Calculated properties

* Nd3Ga3Ge2O10S3 (space group P-62c): r²SCANh a 10.039 Å, cell parameter along the c axis 7.350 Å [experiment: a = 10.016, c = 7.337 Å (hexagonal, single crystal)]
* rhombohedral Bi2Se3 (space group R-3m): LAK a 4.263 Å, cell parameter along the c axis 30.432 Å [experiment: a = 4.143, c = 28.636 Å (rhombohedral alpha, hexagonal setting)]
* Na2Ti2Sb2O (space group I4/mmm): RPBE a 4.205 Å, cell parameter along the c axis 17.021 Å [experiment: a = 4.16, c = 16.558 Å (anti-K2NiF4 type, 150 K, powder neutron diffraction)]
* ω-tungsten diboride: r²SCAN0 a 3.004 Å, cell parameter along the c axis 13.818 Å [experiment: a = 2.986, c = 13.887 Å (polycrystal, Guinier X-ray powder diffraction)]
* Bi3(TeO6)(BO3) (space group P63): PBE+D3 a 8.870 Å, cell parameter along the c axis 5.801 Å [experiment: a = 8.751, c = 5.898 Å (293 K, diffraction)]
* olivine cobalt orthosilicate: HSEsol a 10.164 Å, cell parameter along the b axis 5.939 Å, cell parameter along the c axis 4.745 Å [experiment: a = 10.302, b = 6.003, c = 4.782 Å (diffraction, on the paper's own axes)]
* beta-barium orthotitanate: optB86b-vdW a 6.116 Å, cell parameter along the b axis 7.662 Å, cell parameter along the c axis 11.825 Å, unit-cell angle β 117.47 deg
* CsCdInTe3 (space group C2/c): MS2 a 12.657 Å, cell parameter along the b axis 12.655 Å, cell parameter along the c axis 24.625 Å, unit-cell angle β 97.42 deg
* vacancy-ordered double perovskite rubidium hexabromostannate (space group Fm-3m): r2SCAN a 10.762 Å [experiment: a = 10.577 Å (single crystal, 101 K, single-crystal X-ray diffraction)]
* Heusler Pd2ZrIn: AM05 a 6.528 Å [experiment: a = 6.536 Å (L2_1 Heusler, polycrystal, powder XRD)]
* Hg7InS6Cl5 (space group P-1): B3LYP (remark: it relaxed far from the starting structure) a 7.823 Å, cell parameter along the b axis 11.360 Å, cell parameter along the c axis 14.460 Å, unit cell angle ∠(b, c) 111.17 deg, unit-cell angle β 107.61 deg, unit cell angle ∠(a, b) 89.97 deg
* Ba3NiSb2O9 (space group P63mc): PBEsol a 5.772 Å, cell parameter along the c axis 14.307 Å [experiment: a = 5.837, c = 14.392 Å (hexagonal elpasolite, X-ray diffraction)]